At the RPBE level, a (11-20)-oriented wurtzite CuCl surface (film thickness 7.4 Å) shows an E_vac − E_CBM of 3.34 eV.
According to PBE0@PBE, a (010)-oriented orthorhombic LiGaS2 surface (film thickness 11.8 Å) has an E_vac − E_CBM of 2.72 eV.
According to HSE06@PBE, a (010)-oriented ZrSiN2F2 surface [Fdd2] (film thickness 9.8 Å) has an E_vac − E_CBM of 2.73 eV.
According to SCAN, a sheet of InGaSeTe [R3m] (1 monolayer) (remark: doubtful) has an E_vac − E_CBM of 4.63 eV.
At the PW91 level, a (110)-oriented zinc-blende Si0.5Ge0.5 surface [F-43m] (H-capped slab of thickness 6.0 Å) shows an E_vac − E_CBM of 3.13 eV.
At the LDA level, a (001)-oriented rock-salt CaSe surface [Fm-3m] (film thickness 5.9 Å) shows an E_vac − E_CBM of 2.86 eV. In experiments on CaSe (Fm-3m), the electron affinity is 2.32 eV (temperature dependence of conductivity and thermionic emission).
According to HSE06@PBE, the (001) surface of rock-salt CsCl [Fm-3m] (6.9 Å film) has an E_vac − E_CBM of 0.90 eV.
According to GGA-PBE, a (10-11)-oriented CaZn2As2 surface [P-3m1] (film thickness 12.9 Å) has an E_vac − E_CBM of 3.87 eV.
According to GGA-PBE, a (001)-oriented ordered Hf0.5Ti0.5O2 surface [P2/c] (film thickness 5.1 Å) has an E_vac − E_CBM of 3.27 eV.
At the HSE level, a (110)-oriented B2 CsI surface (film thickness 9.6 Å) shows an E_vac − E_CBM of 1.26 eV. Experiment gives CsI (Pm-3m) an electron affinity of 0.1 eV.
According to HSE, a (010)-oriented ScCu3In2O6 surface [C2/m] (film thickness 14.8 Å) has an E_vac − E_CBM of 3.06 eV.
According to GGA-PBEsol, the (001) surface of valentinite (Sb2O3) (film thickness 10.8 Å) has an E_vac − E_CBM of 3.45 eV.
At the rev-vdW-DF2 level, a (110)-oriented ZnSnSb2 surface [I-42d] (film thickness 4.5 Å) shows an E_vac − E_CBM of 4.29 eV.
According to GGA-PBE, the (11-20) surface of CdMgSSe [P3m1] (4.2 Å film) has an E_vac − E_CBM of 3.45 eV.
According to r²SCAN, a (111)-oriented diamond-cubic Ge surface [Fd-3m] (H-capped slab of thickness 6.7 Å) has an E_vac − E_CBM of 3.98 eV.
At the HSE level, a Ge atom occupying an In lattice site (Ge_In) (site 2 of 3) in a sheet of In5GaS6 (1 in every 15 substituted) (remark: doubtful) shows an E_vac − E_CBM of 4.14 eV.
According to r²SCAN, a (100)-oriented ordered CdS0.8Se0.2 surface [Imm2] (film thickness 4.2 Å) has an E_vac − E_CBM of 3.72 eV.
According to GGA-PBE, a (001) film of HfO2 (~8 Å thick) has an E_vac − E_CBM of 2.04 eV.
At the PBE0@PBE level, a (11-20)-oriented Mg2PCl surface [P-6m2] (film thickness 9.0 Å) shows an E_vac − E_CBM of 2.57 eV.
According to GGA-PBE, a (010)-oriented SnSiGe surface [Cm] (H-capped slab of thickness 4.2 Å) has an E_vac − E_CBM of 3.15 eV.
At the AM05 level, a (010)-oriented Ge2Sb2Te5 surface [Cm] (film thickness 12.0 Å) shows an E_vac − E_CBM of 3.95 eV.
According to PBE+rVV10L, a sheet of alpha-GeSe [Pnma] (number of layers: 3) has an E_vac − E_CBM of 3.65 eV. Measurements on GeSe (Pnma) find an electron affinity of 4.27 eV (ionisation energy less the band gap).
According to GGA-PBEsol, the (110) surface of LiI [Fm-3m] (4.3 Å film) has an E_vac − E_CBM of 2.13 eV. In experiments on LiI (Fm-3m), the electron affinity is 1.4 eV.
At the PW91 level, the (001) surface of ramsdellite MnO2 [Pnma] (4.6 Å film) (remark: not the ground state) shows an E_vac − E_CBM of 5.76 eV. In experiments on MnO2 (β, P42/mnm), the electron affinity is 5.29 eV (pyrolytic, high vacuum after heat treatment).